SevenNet-0 (machine-learned potential) predicts that Sn2CaBaO6 (P4/mmm, no. 123) has an elastic stiffness constant C44 of 59.43 GPa, a polycrystalline Poisson's ratio ν (Hill average) of 0.275, a vL (polycrystal) of 6.234 km s⁻¹, a transverse wave speed cT in a polycrystalline solid of 3.471 km s⁻¹ and a ΘD (elastic) of 476.9 K.
PET-OMAD-S (machine-learned potential) predicts that InSc4N5 (R-3m, no. 166) has an elastic stiffness constant C44 of 110.1 GPa, a polycrystalline Poisson's ratio ν (Hill average) of 0.230, a vL (polycrystal) of 8.350 km s⁻¹, a transverse wave speed cT in a polycrystalline solid of 4.942 km s⁻¹ and a ΘD (elastic) of 723.6 K.
GFN1-xTB (tight binding) gives Al4PAs3 (R3m) an elastic stiffness constant C44 of 25.77 GPa, a polycrystalline Poisson's ratio ν (Hill average) of 0.306, a Vickers hardness (empirical model) of 4.553 GPa, a vL (polycrystal) of 5.555 km s⁻¹, a transverse wave speed cT in a polycrystalline solid of 2.935 km s⁻¹ and a ΘD (elastic) of 350.9 K.
PET-OMAD-S (machine-learned potential) gives Zn7SeTe6 (R-3m) an elastic stiffness constant C44 of 35.17 GPa, a polycrystalline Poisson's ratio ν (Hill average) of 0.326, a vL (polycrystal) of 3.704 km s⁻¹, a transverse wave speed cT in a polycrystalline solid of 1.884 km s⁻¹ and a ΘD (elastic) of 224.3 K.
SevenNet-l3i5 (machine-learned potential) gives AlGaSc2O6 (R3, no. 146) an elastic stiffness constant C44 of 77.86 GPa, a polycrystalline Poisson's ratio ν (Hill average) of 0.303, a vL (polycrystal) of 8.281 km s⁻¹, a transverse wave speed cT in a polycrystalline solid of 4.399 km s⁻¹ and a ΘD (elastic) of 664.9 K.
MACE-MPA-0 (machine-learned potential) gives Sr2Cs5As3 (I4/mmm, no. 139) an elastic stiffness constant C44 of 9.49 GPa, a polycrystalline Poisson's ratio ν (Hill average) of 0.239, a vL (polycrystal) of 2.771 km s⁻¹, a transverse wave speed cT in a polycrystalline solid of 1.622 km s⁻¹ and a ΘD (elastic) of 153.8 K.
r2SCAN gives TiN an elastic stiffness constant C44 of 179.3 GPa, a polycrystalline Poisson's ratio ν (Hill average) of 0.225, a vL (polycrystal) of 10.28 km s⁻¹, a transverse wave speed cT in a polycrystalline solid of 6.119 km s⁻¹ and a ΘD (elastic) of 951.2 K. As measured, it has a C44 of 163 GPa (cubic), a Poisson's ratio of 0.19 (cubic), a longitudinal speed of sound of 9.4 km/s (Brillouin scattering), a transverse speed of sound of 5.72 km/s (Brillouin scattering) and a Debye temperature of 636 K (B1, calorimetric, computed per mole of metal atoms, not per mole of all atoms, low-temperature specific heat).
PBEsol gives MoMn2Si (Fm-3m) an elastic stiffness constant C44 of 128.3 GPa, a polycrystalline Poisson's ratio ν (Hill average) of 0.305, a vL (polycrystal) of 7.411 km s⁻¹, a transverse wave speed cT in a polycrystalline solid of 3.925 km s⁻¹ and a ΘD (elastic) of 575.1 K.
LAK predicts that Pt (Fm-3m) has an elastic stiffness constant C44 of 33.97 GPa, a polycrystalline Poisson's ratio ν (Hill average) of 0.427, a vL (polycrystal) of 3.523 km s⁻¹, a transverse wave speed cT in a polycrystalline solid of 1.259 km s⁻¹ and a ΘD (elastic) of 168.7 K. As measured, it has a C44 of 76.5 GPa (single crystal, 300 K), a Poisson's ratio of 0.39 (fcc, 293 K), a longitudinal speed of sound of 3.96 km/s (298 K), a transverse speed of sound of 1.67 km/s (polycrystal, 293 K) and a Debye temperature of 240 K (fcc).
MACE-MPA-0 (machine-learned potential) gives Mn2BeS2Se (P3m1, no. 156) (remark: not the ground state) an elastic stiffness constant C44 of 9.98 GPa, a polycrystalline Poisson's ratio ν (Hill average) of 0.341, a vL (polycrystal) of 3.897 km s⁻¹, a transverse wave speed cT in a polycrystalline solid of 1.915 km s⁻¹ and a ΘD (elastic) of 236.2 K.
MACE-MPA-0 (machine-learned potential) predicts that Sb2SC (P63/mmc) has an elastic stiffness constant C44 of 62.38 GPa, a polycrystalline Poisson's ratio ν (Hill average) of 0.316, a vL (polycrystal) of 4.901 km s⁻¹, a transverse wave speed cT in a polycrystalline solid of 2.545 km s⁻¹ and a ΘD (elastic) of 317.0 K.
r2SCAN predicts that Au has an elastic stiffness constant C44 of 26.58 GPa, a polycrystalline Poisson's ratio ν (Hill average) of 0.442, a vL (polycrystal) of 3.107 km s⁻¹, a transverse wave speed cT in a polycrystalline solid of 1.004 km s⁻¹ and a ΘD (elastic) of 130.9 K. As measured, it has a C44 of 42 GPa (cubic, single crystal, 296.5 K), a Poisson's ratio of 0.42 (hard drawn), a longitudinal speed of sound of 3240 m/s, or 3.24 km/s (293 K, hard-drawn), a transverse speed of sound of 1.2 km/s (approximate) and a Debye temperature of 170 K (3-layer polytype, calorimetric, Debye curve fitted where Cm = half of 3R).
PBEsol predicts that L12 SnPt3 has an elastic stiffness constant C44 of 79.23 GPa, a polycrystalline Poisson's ratio ν (Hill average) of 0.364, a vL (polycrystal) of 4.221 km s⁻¹, a transverse wave speed cT in a polycrystalline solid of 1.953 km s⁻¹ and a ΘD (elastic) of 259.5 K.
SevenNet-l3i5 (machine-learned potential) predicts that Al2Ga4P3As3 (P3m1, no. 156) (lattice parameters set to In4Al2P3As3 values) has an elastic stiffness constant C44 of 31.00 GPa, a polycrystalline Poisson's ratio ν (Hill average) of 0.106, a vL (polycrystal) of 4.663 km s⁻¹, a transverse wave speed cT in a polycrystalline solid of 3.096 km s⁻¹ and a ΘD (elastic) of 340.1 K.
PBEsol predicts that AlInPSb (P-4m2, no. 115) has an elastic stiffness constant C44 of 36.76 GPa.
MACE-MPA-0+D3(BJ) (machine-learned potential) predicts that AgInPt3O8 (R3m) has an elastic stiffness constant C44 of 17.15 GPa, a polycrystalline Poisson's ratio ν (Hill average) of 0.383, a vL (polycrystal) of 4.156 km s⁻¹, a transverse wave speed cT in a polycrystalline solid of 1.810 km s⁻¹ and a ΘD (elastic) of 259.6 K.